First-principles data

rhombohedral TiBi2MgO6 (R-3, #148), (0001) biaxial strain, ε = +1.5% by SevenNet-0 (machine-learned potential) -> total energy per atom referenced to zero strain 4.137 meV per atom, average in-plane stress (tensile positive) 3.347 GPa
trigonal Cd3S2Se (P3m1, #156) by GGA-PBE -> mean atomic volume 27.5 Å³ per atom
cubic Na3PSe4 (I-43m, #217) by GGA-PBEsol -> formation enthalpy -0.74 eV per atom
wurtzite AlAs (P63mc, #186), +3% shear deformation between [0001] and [11-20] by HSE06@PBE (remark: doubtful: the k-points may have missed a band edge, or a crossing of bands) -> calculated E_gap 2.35 eV; vs measured: unstrained AlAs (F-43m): band gap 2.17 eV (298 K)
Co2NiGe6 (P-3m1) by SCAN -> density of states N(E) averaged over approximately EF ± 0.2 eV 0.266 states/eV per atom
trigonal ordered Sc0.25Ga0.5Al0.25N (P3m1, #156) by PET-OMAD-S (machine-learned potential) -> formation enthalpy -1.07 eV per atom
tetragonal ordered Cs0.5Rb0.5PbBr3 (P4/mmm, #123) by PBE+D3(BJ) -> average electron effective mass 0.23 m₀
orthorhombic AlSc4In2N7 (Imm2, #44) by GGA-PBE -> formation enthalpy -1.09 eV per atom
orthorhombic NiSi (Pmmn, #59), -4.5% [001] uniaxial strain by r2SCAN meta-GGA -> density of states N(E) averaged over approximately EF ± 0.2 eV 0.251 states/eV per atom, mean magnitude of the group velocity on the Fermi surface 6.151 10⁵ m/s, total energy per atom referenced to zero strain 31.54 meV per atom, uniaxial stress σ (positive in tension) -20.93 GPa
monoclinic VTiO4 (Pc, #7) by GGA-PBEsol -> density of states N(E) averaged over approximately EF ± 0.4 eV 0.381 states/eV per atom, electron spin polarization in an energy window around EF 82.43 %, highest spin moment of any atom 0.922 μ_B
wurtzite InAs by r2SCAN meta-GGA (remark: doubtful: the gap is so narrow that the bands may be crossed or inverted) -> calculated E_gap 0.13 eV; vs measured: InAs (wurtzite, P63mc): band gap 0.44 eV (nanostructure, 300 K, polarized photocurrent spectroscopy)
ZnCdP2S6, sheet, +2% biaxial strain in its plane by HSE06 hybrid DFT -> calculated E_gap 2.97 eV
ZrNbF6 (Fm-3m), +1% biaxial strain in the (111) plane by DFT-LDA -> mean atomic volume 16.8 Å³ per atom
GeSc4Te7 (P-3m1) by r2SCAN+rVV10 -> formation enthalpy -1.16 eV per atom
orthorhombic BVS4 (Cmmm, #65), external pressure of 15 GPa by GGA-PBEsol -> a-axis length 7.107 Å, lattice constant b 7.638 Å, c-axis lattice parameter 2.976 Å, calculated density 3.906 g/cm³, average nearest-neighbor distance 2.087 Å, average distance from the S site to its 3 nearest neighbors 2.138 Å
tetragonal ZnPdMg2 (P4/mmm, #123), -0.5% [001] uniaxial strain by revPBE -> minimum optical phonon frequency ω_min at the Γ point (imaginary modes negative) 82.50 cm⁻¹
trigonal MgPbLi2P2O8 (P-3, #147), uniaxial ε_[11-20] = +1.6%, ε⊥ = 0 by GGA-PBE (remark: doubtful) -> average electron effective mass 0.72 m₀
CdSc2Te4 (I-4), -4.5% uniaxial strain along [001], other dimensions held by GGA-PBE -> calculated E_gap 1.42 eV
rutile IrO2, (001) biaxial strain, ε = +0.75% by GGA-PBEsol -> εzz (z normal to the (001) plane) -0.497 %
trigonal ReNbS3Te (P3m1, #156) by PBE+D3(BJ) -> formation enthalpy -0.67 eV per atom
hexagonal HfBe5 (P6/mmm, #191), +3% shear deformation between [1-100] and [0001] by GGA-PBEsol -> density of states N(E) averaged over approximately EF ± 0.2 eV 0.226 states/eV per atom, total energy per atom referenced to zero strain 4.745 meV per atom, σ_shear 5.346 GPa
rhombohedral LuY3O6 (R3, #146) by HSE06 hybrid DFT -> calculated E_gap 6.01 eV
orthorhombic Ge2NI (Pmn21, #31) by GGA-PBE -> hole conductivity effective mass (directional harmonic mean) 0.361 m₀
rhombohedral MgSiN2 (R-3m, #166) by AM05 -> calculated E_gap 4.12 eV; vs measured: MgSiN2 (wurtzite-type superstructure, orthorhombic, Pna21): band gap 5.6 eV (powder, X-ray absorption and emission spectroscopy)